First-principles data

## MoCo2B4 (space group Immm)
vdW-DF-cx results
V/N: 8.2 Å³ per atom
experiment: volume 8.34 Å³/atom (diffraction)

## Sn3Ge5 (space group P3m1)
DFT-r2SCAN results
DOS within ~0.2 eV of EF: 0.123 states/eV per atom

## NaInO2 (space group R-3m), +2.4% biaxial strain in the (0001) plane, other dimensions held
revPBE+D3 results
CBM effective mass: 0.26 mₑ

## Al4Te2SeS (space group P3m1), +3% biaxial strain in the (0001) plane, other dimensions held
CHGNet 0.3.0+D3(BJ) (machine-learned potential) results
remark: without LO-TO splitting
top zone-centre optical mode: 396 cm⁻¹

## hexagonal potassium phosphide (K3P) (space group #194)
DFT-r2SCAN results
calculated lowest direct band-gap energy E_dir: 0.703 eV

## tetragonal molybdenum tungsten oxide (MoWO6) (space group #99)
DFT-PBEsol results
lowest zone-center optical phonon frequency (negative if imaginary): -410.2 cm⁻¹

## tetragonal tantalum niobium carbide (Ta2NbC3) (space group #139)
DFT-PBE results
enthalpy of formation: -0.64 eV per atom

## orthorhombic TlInPAs (space group #25)
PBEsol+D3 results
V/N: 27.0 Å³ per atom

## cubic Ga4Sb3P (space group #215)
DFT-PBE results
remark: doubtful
DOS within ~0.2 eV of EF: 0.033 states/eV per atom

## monoclinic VNiP2S6 (space group #5)
r2SCAN+rVV10 results
remark: doubtful
harmonic average of the effective mass of holes over crystal directions: 2.265 mₑ

## orthorhombic scandium tantalum hydride (ScTaH2) (space group #47), -0.75% (001) biaxial strain
PET-OMat-S (machine-learned potential) results
energy relative to the unstrained structure: 0.702 meV atom⁻¹
mean in-plane stress σ∥ (positive = tensile): -1.335 GPa

## tetragonal Fe-Co-Ni compound FeCo2Ni (space group #123), -2% uniaxial strain parallel to [100]
DFT-PBE results
DOS within ~0.2 eV of EF: 0.907 states/eV per atom
electron spin polarization in an energy window around EF: -47.35 %
largest on-site spin moment: 2.519 μB

## YInN2 (space group P3m1), on the lattice of ScInN2
GW (G0W0 from PBE) results
calculated Eg: 1.55 eV

## MnP-type FeP (space group Pnma), +4.5% biaxial strain in the (001) plane, other dimensions held
DFT-PBEsol results
remark: doubtful
DOS within ~0.2 eV of EF: 0.295 states/eV per atom

## β-SbO2 (space group C2/c), +1.5% uniaxial strain along [100]
DFT-PBEsol results
remark: without LO-TO splitting
top zone-centre optical mode: 756 cm⁻¹

## tetragonal Ga-Al-Bi compound GaAlBi2 (space group #115)
DFT-PBE results
theoretical density: 6.385 g cm⁻³
mean nearest-neighbour (NN) spacing: 2.789 Å
unit cell dimension a: 4.566 Å
lattice parameter c: 6.420 Å
average of the 4 shortest interatomic distances from the Bi site: 2.791 Å